DFT results

rutile TiO₂ (P4₂/mnm), (100) face, film thickness 13.9 Å by HSE06 -> ionization potential 8.60 eV; vs experiment: TiO2 (P42/mnm): ionisation energy 8.2 eV ((110) face)
tetragonal SrTiO3 (I4/mcm), (100) surface, 11.1 Å film by PBE -> ionization potential 6.18 eV; vs experiment: SrTiO3 (cubic perovskite, Pm-3m): ionisation energy 7.5 eV ((001) face, photoelectron spectroscopy)
CdI2-type MgI2 (P-3m1), sheet, 3 layers by LDA -> ionization potential 6.28 eV
ScAlN₂ (R3̄m), (112̄0) face, film thickness 9.2 Å by PBE -> ionization potential 3.78 eV
Bi₄Se₅Te (C2/m), isolated sheet, 1-layer slab by PBE+D3(BJ) -> ionization potential 5.87 eV
stishovite (SiO₂), (110) face, film thickness 14.7 Å by HSE06@PBE -> ionization potential 9.22 eV; vs experiment: SiO2 (amorphous): ionisation energy 9.4 eV
Sc₂Ge₂S₅, isolated sheet by LAK -> ionization potential 6.33 eV
RbAuO₂ (Cmcm), (100) face, film thickness 4.7 Å by HSE06@PBE -> ionization potential 4.40 eV
SnPtS₄ (P2/m), isolated sheet, number of layers: 3 by PBE -> ionization potential 5.97 eV
alpha-quartz GeO2 (P3221), (0001) surface, 11.4 Å film by r2SCAN -> ionization potential 8.71 eV
AgInCl₄ (C2/m), isolated sheet, 1-layer slab by HSE06 -> ionization potential 7.63 eV
B4 MgO, (101̄0) face, film thickness 11.5 Å by PBE -> ionization potential 5.39 eV; vs experiment: MgO (Fm-3m): ionisation energy 6.7 eV (MIES)
WSSe (R3m), isolated sheet, number of layers: 2 by rVV10 (remark: doubtful) -> ionization potential 4.35 eV
Cs₂SeBr₆ (Fm3̄m), (111) face, film thickness 18.5 Å by HSE06@PBE -> ionization potential 6.77 eV
2H-CuInO₂ (P6₃/mmc), (112̄0) face, film thickness 8.4 Å by LDA+U -> ionization potential 5.16 eV
chalcostibite CuSbS2 (Pnma), (100) surface, 9.2 Å film by r²SCAN+D3(BJ) -> ionization potential 4.65 eV; vs experiment: CuSbS2 (Pnma): ionisation energy 4.98 eV (surface cleaned in vacuo, no thermal treatment, Sb- and S-rich surface, XPS)
ZnSiN2 (R-3m), (11-20) surface, 8.5 Å film by HSE06@PBE -> ionization potential 6.24 eV
SnGePI (Pmn2₁), isolated sheet, 1-layer slab by LDA -> ionization potential 5.48 eV
GaN, (110) slab, ≈11 Å thick, Ga → In substitution at the outermost Ga sites by PBE -> ionization potential 4.65 eV
zinc-blende ZnS, (110) face, film thickness 3.9 Å by r2SCAN -> ionization potential 6.34 eV; vs experiment: ionisation energy 7.5 eV ((110) face, photoemission)
1T-HfS2 (P-3m1), sheet, 3 layers by HSE06@PBE -> ionization potential 6.86 eV
Sn₃S₂Se₄ (Cm), isolated sheet, 1-layer slab by HSE06@PBE (remark: doubtful) -> ionization potential 6.43 eV
SnSiGe₂ (P3m1), (112̄0) face, H-terminated 8.2 Å slab by PBEsol -> ionization potential 4.66 eV
orthorhombic MgGeN₂ (Pna2₁), (100) face, film thickness 8.3 Å by PBE -> ionization potential 4.85 eV
Zn₂SSe (R3m), (112̄0) face, film thickness 4.0 Å by HSE06@PBE -> ionization potential 6.76 eV
Sb₃GaSe₄Te₂ (Cm), isolated sheet, 1-layer slab by LDA (remark: doubtful) -> ionization potential 4.93 eV
Mo2S3Se (Cm), sheet, 1 layer by HSE06@PBE (remark: doubtful) -> ionization potential 6.10 eV
YScInN₃ (I4mm), (110) face, film thickness 4.7 Å by LDA -> ionization potential 3.94 eV
monoclinic GaAlO₃ (C2/m), (100) face, film thickness 11.7 Å by PBE+D3 -> ionization potential 6.86 eV
GeBi₂Te₄, isolated sheet, biaxially strained in-plane by +1% by r2SCAN -> ionization potential 5.37 eV
CdHgZn₃S₅ (R3m), (112̄0) face, film thickness 5.9 Å by PBEsol -> ionization potential 5.98 eV
AlBP₂ (P3m1), (112̄0) face, film thickness 10.5 Å by PBE -> ionization potential 4.80 eV